Calculated properties

When AgCu<sub>3</sub>Br<sub>4</sub> in Pm-3m is calculated with DFT (PBEsol), the bulk modulus B is 62 GPa.
We ran r2SCAN meta-GGA on Al<sub>3</sub>Ir in P6<sub>3</sub>/mmc (-4.5% biaxial strain in the (0001) plane, other dimensions held) and found that its mean NN distance is 2.454 angstrom, its shortest center-to-vertex distance in the Al coordination polyhedron is 2.354 angstrom and its longest center-to-vertex distance in the Al coordination polyhedron is 2.699 angstrom.
We ran PET-OMAD-S (machine-learned potential) on rutile-type osmium(IV) oxide and found that its average volume per atom is 11 Å^3/atom. In experiments on it, the volume is 10.75 Å³/atom (diffraction).
We ran DFT (PBEsol) on wurtzite zinc telluride and found that its a-axis length is 4.281 angstrom, its unit-cell parameter c is 7.045 angstrom, its density is 5.732 g cm⁻³ and its mean NN distance is 2.627 angstrom. Experiment gives it a = 4.27, c = 6.99 Å (diffraction). Experiment gives ZnTe (F-43m) a density of 5.72 g/cm³.
We ran PET-OMAD-S (machine-learned potential) on fluorite-type scandium(II) hydride and found that its Voigt–Reuss–Hill shear modulus is 58.30 GPa, its Young's modulus E in the Hill approximation is 145.3 GPa, its elastic constant C<sub>11</sub> is 154.6 GPa, its elastic constant C<sub>12</sub> is 66.16 GPa, its elastic constant C<sub>44</sub> is 70.17 GPa and its Poisson's ratio (Voigt–Reuss–Hill average) is 0.247.
When TiZrHfN<sub>3</sub> in I4mm is calculated with DFT (PBEsol), the electronic density of states near the Fermi level (within about 0.2 eV) is 0.344 states/eV per atom.
When rock-salt columbium carbide in Fm-3m (+2.4% uniaxial strain along [110]) is calculated with MEAM (force field), the average volume per atom is 12 Å^3/atom. Experiment gives unstrained NbC (Fm-3m) a volume of 11.16 Å³/atom (diffraction).
We ran DFT (PBEsol) on TaNbC in P3m1 and found that its formation enthalpy is -0.6 eV atom⁻¹.
We ran DFT (PBEsol) on Al<sub>5</sub>Co in P2/m and found that its Co-site bond length averaged over the 12 nearest neighbours is 2.675 angstrom.
We ran r2SCAN meta-GGA on B2 cobalt monoaluminide in Pm-3m (remark: without LO-TO splitting) and found that its highest phonon wavenumber at q = 0 (without LO–TO splitting) is 348 cm-1.
We ran r2SCAN meta-GGA on Heusler TiPd2Al in Fm-3m and found that its electronic density of states near the Fermi level (within about 0.2 eV) is 0.796 states/eV per atom and its Fermi velocity averaged over the Fermi surface is 3.219 10⁵ m/s.
We ran DFT (PBEsol) on B2 ruthenium monoaluminide and found that its bulk modulus B is 221 GPa. When it is measured, the bulk modulus is 208 GPa (polycrystal, experimental column of Table 8).
When AlCuPt in Imm2 is calculated with DFT (PBEsol) (remark: without LO-TO splitting), the highest phonon wavenumber at q = 0 (without LO–TO splitting) is 286 cm-1.
We ran DFT-LDA on Zn<sub>2</sub>CaSb<sub>2</sub> in P-3m1 and found that its electronic density of states near the Fermi level (within about 0.2 eV) is 0.033 states/eV per atom.
We ran rigid-ion Morse (force field) on ZnMgO<sub>2</sub> in P3m1 (+0.75% biaxial strain in the (0001) plane) and found that its average volume per atom is 12 Å^3/atom.
When indium monophosphide (-2% uniaxial strain along [111]) is calculated with LAK, the average volume per atom is 26 Å^3/atom. When unstrained InP (F-43m) is measured, the volume is 25.41 Å³/atom (diffraction).
We ran DFT (PBEsol) on hexagonal-diamond germanium in P6<sub>3</sub>/mmc and found that its elastic constant C<sub>44</sub> is 37.68 GPa, its Poisson's ratio (Voigt–Reuss–Hill average) is 0.217, its theoretical Vickers hardness (H<sub>v</sub>, empirical model) is 6.969 GPa, its longitudinal acoustic velocity (polycrystalline average) is 4.907 km s⁻¹, its isotropic aggregate V<sub>S</sub> is 2.951 km s⁻¹ and its Debye temperature Θ<sub>D</sub> from the average sound velocity is 342.9 K. In the lab, Ge (Fd-3m) shows a Poisson's ratio of 0.28, a microindentation hardness of 7.8 GPa, a longitudinal speed of sound of 5400 m/s (low frequency) and a transverse speed of sound of 3.1 km/s (293 K). In the lab, Ge (phase not stated) shows a Debye temperature of 354 K (80 K, calorimetric).
When Be5Pd in F-43m is calculated with DFT-LDA, the electronic density of states near the Fermi level (within about 0.2 eV) is 0.135 states/eV per atom, the Voigt–Reuss–Hill shear modulus is 146.4 GPa, the Young's modulus E in the Hill approximation is 338.1 GPa, the elastic constant C<sub>11</sub> is 371.6 GPa, the elastic constant C<sub>12</sub> is 59.24 GPa and the elastic constant C<sub>44</sub> is 140.2 GPa.
When β-tin elemental silicon is calculated with SCAN, the electronic density of states near the Fermi level (within about 0.2 eV) is 0.328 states/eV per atom, the Fermi velocity averaged over the Fermi surface is 13.05 10⁵ m/s and the energy relative to the diamond cubic phase is 414.5 meV/atom.
We ran r2SCAN meta-GGA on B2 rhodium aluminide (at 4.5 GPa) and found that its electron-phonon resistivity at 300 K is 4 μΩ·cm.
We ran LAK on zinc-blende CdTe in F-43m (-1% biaxial strain in the (001) plane) (remark: without LO-TO splitting) and found that its highest phonon wavenumber at q = 0 (without LO–TO splitting) is 133 cm-1. When unstrained CdTe (F-43m) is measured, the highest zone-centre phonon is 141 cm⁻¹ (Raman scattering).
We ran SevenNet-l3i5 (machine-learned potential) on CuAu-ordered AlGaAs<sub>2</sub> in P-4m2 (-3.6% uniaxial strain along [001], other dimensions held) and found that its strain energy per atom is 8.483 meV/atom and its tension-positive uniaxial stress is -3.176 GPa.
When Nowotny–Juza lithium zinc arsenide is calculated with optB88-vdW, the average volume per atom is 18 Å^3/atom.
We ran DFT (PBEsol) on CsCl-type LiAg in Pm-3m and found that its electronic density of states near the Fermi level (within about 0.2 eV) is 0.303 states/eV per atom.
We ran r2SCAN+D3(BJ) on boron nitride in P6<sub>3</sub>/mmc and found that its energy relative to zinc blende is 1872 meV/atom.
We ran r2SCAN meta-GGA on AlInO<sub>3</sub> in R3m (+1.2% biaxial strain in the (0001) plane) and found that its conduction-band effective mass is 0.28 m_0.
We ran r2SCAN meta-GGA on ZnCdTe<sub>2</sub> in P-4m2 and found that its computed E<sub>g</sub>^dir is 1.371 eV.
When YScN<sub>2</sub> in R3m is calculated with DFT (PBE), the lowest zone-centre optic mode frequency (negative when imaginary) is 114.9 cm-1.
We ran DFT (PBE) on KInS2 in R-3m and found that its average volume per atom is 25 Å^3/atom. In the lab, KInS2 (C2/c) shows a volume of 27.91 Å³/atom (diffraction).
When rock-salt barium monoselenide in Fm-3m (-3% uniaxial strain along [111]) is calculated with LDA+SOC, the average volume per atom is 34 Å^3/atom. In experiments on unstrained BaSe (Fm-3m), the volume is 35.94 Å³/atom (diffraction).
We ran DFT (PBEsol) on HfTa<sub>3</sub>C<sub>4</sub> in P4/mmm and found that its formation enthalpy is -0.8 eV atom⁻¹.
We ran DFT (PBEsol) on GeSiO<sub>4</sub> in Cmmm (on the lattice of SnSiO4) and found that its mean NN distance is 1.891 angstrom and its Ge-site bond length averaged over the 6 nearest neighbours is 1.975 angstrom.